First-principles data

| Compound | Space group | Case | Theory | Remark | Average volume per atom [Å³/atom] | measured |
|---|---|---|---|---|---|---|
| Ca4Cu3AuGa2 | Cm | -1% biaxial strain in the (001) plane | PET-MAD-S 1.6 (machine-learned potential) | - | 20.9 | - |
| ScIn2AlN4 | P2/m | - | PBEsol | - | 11.2 | - |
| rock-salt PbSe | - | -2.4% biaxial strain in the (110) plane | LDA | - | 26.7 | unstrained PbSe (Fm-3m): volume 28.71 Å³/atom (diffraction) |
| Ba₂PbF₆ | Immm, no. 71 | - | SevenNet-0 (machine-learned potential) | - | 19.7 | - |
| HgZnC₄N₄S₄ | I4̄, no. 82 | - | vdW-DF3-opt1 | doubtful: it relaxed to a cell whose proportions differ from the given one's by over 8% | 18.2 | volume 19.51 Å³/atom (293 K, diffraction) |
| TiNbGaAl | Pmmm, no. 47 | - | HSE06 | - | 16.0 | - |
| LaCo4Al3 | R-3m | - | HSE06 | - | 14.2 | - |
| Pd₃ZnO₆ | Cmmm, no. 65 | - | PBEsol | - | 10.9 | - |
| Ga₅AlP₆ | P3m1, no. 156 | - | PBEsol | - | 20.2 | - |
| HfH₂SeS | C2/m, no. 12 | - | rVV10 | - | 19.9 | - |
| C54 TiSi₂ | - | -2.4% uniaxial strain along [100] | TM | - | 13.5 | unstrained TiSi2 (Fddd): volume 14.14 Å³/atom (diffraction) |
| K2NiF4-type Rb2MgF4 | I4/mmm | - | PET-MAD-S 1.6 (machine-learned potential) | - | 16.1 | - |